Computed values

- CaScO(AsO4) in C2/c, (11-2) surface, ending in O over O and O, from the bulk band edges: HSE06 CBM depth below vacuum 3.82 eV
- ZrS2 in P-3m1: r2SCAN+rVV10 monolayer thickness between outermost atomic centers 2.88 Å, monolayer strain on release from the crystal 0.0 %, bulk interlayer spacing 5.86 Å, shortest interlayer contact 3.65 Å
- Bi(HSeO3)(SeO3) in Cmc21, (010) surface, ending in O over H: r2SCAN+rVV10 O surface-atom displacement along the outward normal, referenced to the slab center 0.07 Å
- 1:2 ordered perovskite barium magnesium niobium oxide: r2SCAN average volume per atom 13.7 Å³/atom [observed: volume 13.65 Å³/atom (diffraction)]